crystal	space group	system	theory	remark	result	experimental value
Cu2MoSe4	-	sheet	r2SCAN meta-GGA	-	ionization energy 5.5 eV	-
Zr2MnRh	P4/mmm	-	DFT (PBEsol)	-	E_f -0.5 eV per atom	-
CsHg2TlTe2Se2	C2	-	CAM-B3LYP	-	median energy of optical excitations 7.330 eV	-
La2Y2Sn2O	I4/mmm	neutral O interstitial, 35-atom cell, from the pure elements	DFT (PBEsol)	-	E_f -4.7 eV	-
ScPt3Al2	P6_3/mmc	neutral vacant Sc site (VSc), 48 atoms per supercell	rMS-RPBEl	-	density of states within about 0.4 eV of the Fermi energy 0.308 states/eV per atom	-
monoclinic GeO2 (001) surface	P2_1/c	4.4 Å thin film	HSE06 hybrid DFT	-	calculated Eg^dir 3.511 eV	bulk GeO2 (rutile, P42/mnm): band gap = 4.6 eV (single crystal, spectroscopic ellipsometry)
Pt5Se8Te2	P3m1	As dopant on a Se site (AsSe) (site 5 of 8), 1 out of 24	r2SCAN+D3(BJ)	-	density of states within about 0.4 eV of the Fermi energy 0.261 states/eV per atom	-
Hf3MnIr2	P4/mmm	(110) surface, 6.9 Å film	DFT (PBEsol)	-	net spin moment 0.3 μB/atom	-
MgRhIn2	Cmcm	-	r2SCAN meta-GGA	-	density of states within about 0.4 eV of the Fermi energy 0.355 states/eV per atom	-
Rb4CdP2	R-3m	-	SCAN+rVV10	-	hole effective mass (harmonic mean over directions) 2.092 m_e	-
Nb3Mn2Ru	P4/mmm	Hf dopant on a Nb site (HfNb) (next to 8 Mn and 6 Nb), 1 out of 12	DFT (PBEsol)	-	substitution energy E_sub -0.5 eV	-
NaLi3Mn2Br4Cl4	Pm	-	PBEsol+DMFT	-	calculated energy gap 4.9 eV	-
Zr2TiS2Se4	P3m1	Ta dopant on a Zr site (TaZr) (next to 6 Se), 1 out of 8	r2SCAN+D3(BJ)	-	substitution energy E_sub 1.9 eV	-
Mg7CoGe6O21	P1	pair in the far arrangement	DFT (PBEsol)	doubtful	calculated largest gap near EF 1.427 eV	-
B1 LaN	-	-	DFT (PBEsol)	-	incompressibility 130 GPa	bulk modulus = 135 GPa (rocksalt (B1), powder, 300 K, high-pressure XRD)
NaLiFe2P2	P4mm	-	r2SCAN+SOC	-	density of states within about 0.4 eV of the Fermi energy 0.522 states/eV per atom	-
CsAuSe3 (001) surface	C2/c	10.6 Å thin film	r2SCAN meta-GGA	-	surface formation energy 0.1 J m-2	-
In2Al2N3P	Pm	neutral Al antisite on the In site (AlIn) (next to 2 N and 2 P), biaxially strained by -2.4% in the (001) plane (ordered-cell indices), supercell of 32 atoms, chemical potentials of the pure elements	PBEsol+D3(BJ)	doubtful: it includes the strain energy of another functional's geometry	E_f -2.8 eV	-
t-Na3SbS4 (100) surface	-	10.6 Å thin film	HSE06 hybrid DFT	-	surface formation energy 0.2 J m-2	-
PdAu4In2	Cmmm	neutral In antisite on the Au site (InAu) (site 2 of 2), 28 atoms per supercell	HSE06 hybrid DFT	-	density of states within about 0.4 eV of the Fermi energy 0.307 states/eV per atom	-
HfNb2IrO8	Cmmm	-	DFT (PBEsol)	-	E_f -2.4 eV per atom	-
MgPd4Zn3	P4/mmm	neutral Pd antisite on the Mg site (PdMg), 32 atoms per supercell, pure elements as reference	vdW-DF2	doubtful: it includes the strain energy of another functional's geometry	E_f 1.3 eV	-
Zr3Te2Se	R32	-	PET-OMAD-S (machine-learned potential)	-	G_Hill 65.64 GPa; aggregate Young's modulus Y (VRH) 162.9 GPa; maximum zone-centre vibrational frequency of the computational cell 234.5 cm⁻¹; E_mix (ref. ZrTe and ZrSe, both P-6m2) 42.66 meV per atom; polycrystalline Poisson's ratio ν (Hill average) 0.241; polycrystalline longitudinal sound velocity 5.034 km s⁻¹	-
BaRuIn3	Pm-3m	neutral In vacancy, 40-atom cell	DFT (PBEsol)	-	density of states within about 0.4 eV of the Fermi energy 0.580 states/eV per atom	-
Pt2Pd12CdAg	I4/mmm	-	r2SCAN meta-GGA	-	density of states within about 0.4 eV of the Fermi energy 1.343 states/eV per atom	-
Fe3O4	Amm2	Re dopant on a Fe site (ReFe) (site 1 of 2), 1 out of 18	v2-sregTM	-	density of states within about 0.4 eV of the Fermi energy 0.480 states/eV per atom; spin polarization near the Fermi level -14.80 %; net spin magnetic moment per cell 1.377 μ_B; largest on-site spin moment 3.722 μ_B	-
Ti5V3C2N2 (010) surface	Cm	3.4 Å thin film	DFT (PBEsol)	-	surface formation energy 2.6 J m-2	-
Ag4Zn	C2/m	-	MACE-MPA-0 (machine-learned potential)	without LO-TO splitting	highest optical phonon frequency at Γ 143 cm⁻¹	-
Cd5HgS2Te4	P3m1	As dopant on a Te site (AsTe) (site 4 of 4), 1 out of 12	r2SCAN meta-GGA	-	cell length a 4.444 Å; lattice constant c 21.95 Å; average distance from the impurity site to the 4 nearest atoms 2.566 Å; lattice volume change on a per-atom basis -1.791 %	-
LaCo	P63/mmc	Ir substituting for Co, 1 in 16	DFT (PBEsol)	doubtful	net spin magnetic moment per cell 7.886 μ_B	-
kesterite Cu2ZnSnSe4	I-4	Zr substituting for Cu (site 2 of 2), 1 in 10	optB88-vdW	doubtful	substitution energy E_sub -0.9 eV	-
Nb3V5Pd	Imm2	-	DFT (PBEsol)	-	atomic volume 15 A^3/atom	-